Computed values

Ni2ZnGe in Fm-3m by DFT (PBEsol) → formation energy -0.3 eV per atom
NbP in I41md by r2SCAN meta-GGA → bulk modulus 194 GPa; vs observed: bulk modulus 207 GPa (synchrotron XRD in a diamond anvil cell)
Na2Hf3Cl8 in R3m, +4.5% biaxial strain in the (11-20) plane by GLLB-SC (remark: doubtful) → electron effective mass 1.83 electron masses
CdMnSSe in Cm, +3.6% shear strain between [010] and [001] by DFT (PBEsol) → mean distance to the nearest neighbour 2.423 Å, shortest distance from Cd to its first shell of neighbours 2.520 Å, longest distance from Cd to its first shell of neighbours 2.637 Å
ScSb3Se3Te3 in R3m by PET-OMat-S+D3(BJ) (machine-learned potential) → bulk modulus 39 GPa
PtOS in P3m1 by vdW-DF → volume 16 Å³ per atom
AgCu2Al in F-43m by DFT-LDA → density of states within about 0.2 eV of the Fermi level 0.254 states/eV per atom, mean Fermi velocity 12.83 10⁵ m/s
Mg3Cd3Zn2O8 in Pmm2, +1.5% biaxial strain in the (001) plane by r2SCAN meta-GGA → volume 11 Å³ per atom
LaBiAl2O6 in I-42m, +0.75% uniaxial strain along [100] by r2SCAN meta-GGA → energy relative to the unstrained cell 0.520 meV/atom, uniaxial stress, positive in tension 2.305 GPa
La2IrAuSi2 in Imm2, -3% uniaxial strain along [100] by PET-OMAD-S (machine-learned potential) → volume 22 Å³ per atom
MnFe2 in P-3m1, -1.5% biaxial strain in the (0001) plane by DFT-LDA → density of states within about 0.2 eV of the Fermi level 1.543 states/eV per atom, mean Fermi velocity 3.117 10⁵ m/s, energy relative to the unstrained cell 11.16 meV/atom, mean in-plane stress, positive in tension -12.29 GPa
Mg3SSe2 in P3m1, -0.5% uniaxial strain along [11-20] by SevenNet-l3i5 (machine-learned potential) → volume 26 Å³ per atom
Cr4GaAlC2 in P-6m2 by DFT (PBEsol) → lattice constant a 2.826 Å, lattice constant c 12.51 Å, density 6.311 g/cm³, mean distance to the nearest neighbour 2.117 Å
CsCuCl3 in P63/mmc by DFT (PBE) → density of states within about 0.2 eV of the Fermi level 1.066 states/eV per atom
ordered Sn0.75Ge0.25O2 in Immm, +1.5% biaxial strain in the (100) plane, other dimensions held by TPSS → calculated smallest direct gap 0.939 eV
Rh2S3 in R-3c, at 1.5 GPa by r2SCAN meta-GGA → calculated band gap 0.7 eV; vs observed: Rh2S3 (Pbcn) at ambient pressure: band gap 0.8 eV (300 K, thermal activation)
PbHg2SSe2 in P-3m1 by HSEsol → calculated band gap 0.0 eV
SbNbSe4 in P-6m2 by DFT-LDA → formation energy -0.4 eV per atom
Cd2AgSn2 in I41/amd by DFT (PBEsol) → formation energy 0.1 eV per atom
ordered PbS0.75Se0.25 in R-3m, -3% biaxial strain in the (0001) plane by DFT (PBEsol) → lattice constant a 4.082 Å, lattice constant c 42.56 Å, density 8.143 g/cm³, mean distance to the nearest neighbour 2.939 Å, shortest distance from Se to its first shell of neighbours 3.010 Å, longest distance from Se to its first shell of neighbours 3.010 Å
6H-ZnSe in P63mc, +3% uniaxial strain along [1-100] by r2SCAN meta-GGA → hole mass (harmonic mean over directions) 0.297 m_e; vs observed: unstrained ZnSe (phase not stated): hole mass 0.6 m_e (300 K, zincblende and wurtzite not distinguished)
Ti5AlI2 in I4/mmm by PBE+D3(BJ) → volume 21 Å³ per atom
wurtzite GaN by r2SCAN+D3(BJ) → formation energy -0.7 eV per atom; vs observed: formation enthalpy -160 kJ/mol (298 K, thermochemical tables)
B11 TiAg in P4/nmm by r2SCAN meta-GGA → density of states within about 0.2 eV of the Fermi level 0.567 states/eV per atom, mean Fermi velocity 3.906 10⁵ m/s